DFT results

magnesium zinc oxide (MgZn5O6) in Cm, No. 8, (001) plane strained biaxially by -2.25%, remaining dimensions unchanged; DFT (PBE); electron effective mass m* 0.19 m_0
α-titanium in P63/mmc, No. 194; SevenNet-l3i5 (machine-learned potential); bulk modulus K 118 GPa; vs experiment: bulk modulus 108.4 GPa (α)
TiNb2TaO8 in Pm, +3.6% biaxial strain in the (010) plane, other dimensions held; DFT (PBE) (remark: doubtful); largest on-site spin moment 0.000 μB; total energy per atom referenced to zero strain 31.80 meV/atom
lead cadmium oxide (PbCdO2) in C2/m, No. 12; rev-vdW-DF2; ΔE_f -1.2 eV per atom
Li3LaPBi in P3m1, No. 156; DFT (PBE) (remark: doubtful: the gap is so narrow that the bands may be inverted); hole effective mass m_h* harmonically averaged over directions 0.269 m_0
SbPbPCl, nanosheet; DFT (PBE) (remark: doubtful); D(E) averaged from about 0.2 eV below to about 0.2 eV above E_F 0.310 states/eV per atom
magnesium zirconium tin oxide (Mg3ZrSn2O9) in P-3m1, No. 164; SevenNet-l3i5 (machine-learned potential); ΔE_f -1.9 eV per atom
La2FeAlO6 in R-3; MACE-MPA-0 (machine-learned potential); wavenumber of the lowest-lying optical phonon at the Brillouin zone centre (negative if imaginary) 32.74 cm-1
ordered SnS1.4Se0.6 in P3m1, No. 156, P3m1 site ordering, fraction of unlike pairs = 30%; PBE+D3(BJ); computed smallest direct gap 1.119 eV
calcium iron niobium oxide (Ca2FeNbO6) in P4/mmm, No. 123; r2SCAN meta-GGA; net spin moment 0.5 μ_B/atom
cubic barium chloride, uniaxial strain ∥ [001]: +1.5%, transverse dimensions constant; DFT (PBE); mean nearest-neighbour distance 3.208 Å; minimum first-shell coordination distance d_min of Cl 3.208 Å; longest Cl bond length in the first coordination shell 3.208 Å
GaAlP2 in P-4m2; DFT (PBEsol) (remark: without LO-TO splitting); highest Γ-point phonon frequency 434 cm-1
rocksalt lithium chloride, (001) plane strained biaxially by +2%, remaining dimensions unchanged; PBE+D3(BJ) (remark: without LO-TO splitting); highest Γ-point phonon frequency 231 cm-1; vs experiment: LiCl (Fm-3m): highest zone-centre phonon 201 cm⁻¹ (film, far-infrared transmission)
Fe4CoPt5 intermetallic in P4/mmm, No. 123; r2SCAN meta-GGA; D(E) averaged from about 0.2 eV below to about 0.2 eV above E_F 0.586 states/eV per atom; degree of spin polarisation around E_F -51.85 %; largest on-site spin moment 3.219 μB
In4GaBSb6 in Cm, No. 8; DFT (PBEsol); ΔE_f 0.1 eV per atom
lanthanum iron aluminum oxide (La3FeAl2O9) in P4/mmm, No. 123, -1% biaxial strain parallel to (001); DFT (PBEsol); a 3.735 Å; unit-cell edge length c 11.47 Å; crystallographic density D_x 6.959 g/cc; mean nearest-neighbour distance 2.028 Å; minimum first-shell coordination distance d_min of La 2.641 Å; longest La bond length in the first coordination shell 2.682 Å